{"formula": "BSe", "sg": "R-3m", "case": "with the lattice vectors of BS", "xc": "DD-r2SCANH", "remark": "doubtful: a control may not isolate what it is meant to, or may not be quite as described", "theoretical band gap [eV]": 2.90}
{"formula": "ScTlTe3", "sg": "Cmc21", "xc": "r2SCAN+D3(BJ)", "remark": "doubtful: the gap is so narrow that the bands may be crossed or inverted", "theoretical band gap [eV]": 0.03}
{"formula": "InGaSb2", "sg": "P-4m2", "xc": "PBE0", "theoretical band gap [eV]": 0.90, "lab value": "Ga0.5In0.5Sb (alloy, F-43m): band gap 0.43 eV"}
{"formula": "ZrVGe", "sg": "P4/nmm", "xc": "optPBE-vdW", "theoretical band gap [eV]": 0.00}
{"formula": "AsSeCl", "sg": "P3m1", "case": "+3% biaxial strain in the (0001) plane, other dimensions held", "xc": "revM11", "theoretical band gap [eV]": 5.83}
{"formula": "Li2LaAlO4", "sg": "I-42m", "xc": "evGW0@r2SCAN", "theoretical band gap [eV]": 7.53}
{"formula": "Cu2SnS2Se", "sg": "Cmc2_1", "xc": "DFT-LDA", "theoretical band gap [eV]": 0.00}
{"formula": "Ca2PtAuP2", "sg": "P-6m2", "case": "under biaxial strain of +4.5% in the (001) plane", "xc": "HSE06 hybrid DFT", "theoretical band gap [eV]": 0.00}
{"formula": "Mo2Ru3Ag2Rh", "sg": "Amm2", "xc": "HSE03+SOC", "theoretical band gap [eV]": 0.00}
{"formula": "MgTiF6", "sg": "Fm-3m", "xc": "DFT-LDA", "theoretical band gap [eV]": 4.77}
{"formula": "wurtzite AlP", "sg": "P63mc", "case": "at 3 GPa", "xc": "LDA (VWN)", "theoretical band gap [eV]": 1.78, "lab value": "AlP (F-43m) at ambient pressure: band gap 2.45 eV (300 K, indirect absorption edge)"}
{"formula": "ZrTi2O6", "sg": "Cm", "xc": "HSE06 hybrid DFT", "theoretical band gap [eV]": 4.74}
{"formula": "CdCN2", "sg": "R-3m", "case": "+1.2% shear strain between [11-20] and [1-100]", "xc": "HSE06 hybrid DFT", "theoretical band gap [eV]": 3.63}
{"formula": "Hf2TiSe3Te3", "sg": "P3m1", "xc": "N12-SX", "theoretical band gap [eV]": 0.00}
{"formula": "LuTlS2", "sg": "R-3m", "xc": "HSE06 hybrid DFT", "theoretical band gap [eV]": 1.78}
{"formula": "RbCdF2Br", "sg": "P4mm", "xc": "r2SCAN+D4", "theoretical band gap [eV]": 3.35}
{"formula": "Gd2Ir3Ga", "sg": "R-3m", "xc": "HSE06 hybrid DFT", "theoretical band gap [eV]": 0.00}
{"formula": "CsNaZrF6", "sg": "P312", "xc": "SCAN0", "theoretical band gap [eV]": 10.19}
{"formula": "Mg2Pd2Al", "sg": "Immm", "case": "+1.5% [001] uniaxial strain", "xc": "GGA-PBEsol", "theoretical band gap [eV]": 0.00}
{"formula": "2H-SiC", "sg": "P63mc", "case": "-3% uniaxial strain along [0001]", "xc": "TASK", "theoretical band gap [eV]": 3.03, "lab value": "unstrained SiC (2H, P63mc): band gap 3.2 eV"}
{"formula": "Ga2AsSb", "sg": "P-4m2", "case": "(001) biaxial strain, ε_∥ = +2.25%, ε_⊥ = 0", "xc": "B1WC", "theoretical band gap [eV]": 0.41, "lab value": "unstrained GaAs0.5Sb0.5 (alloy, F-43m): band gap 0.81 eV"}
{"formula": "In2AlN2As", "sg": "P3m1", "case": "with the lattice vectors of In2AlN2P", "xc": "HISS", "theoretical band gap [eV]": 0.00}
{"formula": "Na2Ge2O5", "sg": "C2/m", "xc": "PBE0", "theoretical band gap [eV]": 4.62}
{"formula": "Zr2Pt2GeSi", "sg": "R3m", "xc": "HSE06 hybrid DFT", "theoretical band gap [eV]": 1.66}
{"formula": "CsVOBrCl3", "sg": "P1", "case": "under biaxial strain of -2% in the (100) plane", "xc": "GGA-PBEsol", "theoretical band gap [eV]": 0.83}
{"formula": "ThTlInF6", "sg": "P-6", "xc": "HSE06 hybrid DFT", "theoretical band gap [eV]": 3.36}
{"formula": "Ti3ZnIn2", "sg": "P4/mmm", "xc": "OFR2", "theoretical band gap [eV]": 0.00}
{"formula": "TaTi3C4", "sg": "Pm-3m", "xc": "DFT-LDA", "theoretical band gap [eV]": 0.00}
{"formula": "MoAlSi", "sg": "P3212", "xc": "HISS", "theoretical band gap [eV]": 0.00}
{"formula": "Al5Sb3As2", "sg": "Cm", "case": "(001) biaxial strain, ε_∥ = +2.25%, ε_⊥ = 0", "xc": "HSEsol", "theoretical band gap [eV]": 1.66}
{"formula": "SrLaAsS", "sg": "R3m", "xc": "HISS+SOC", "theoretical band gap [eV]": 1.41}
{"formula": "MgHfN2", "sg": "R-3m", "xc": "GLLB-SC", "theoretical band gap [eV]": 2.74}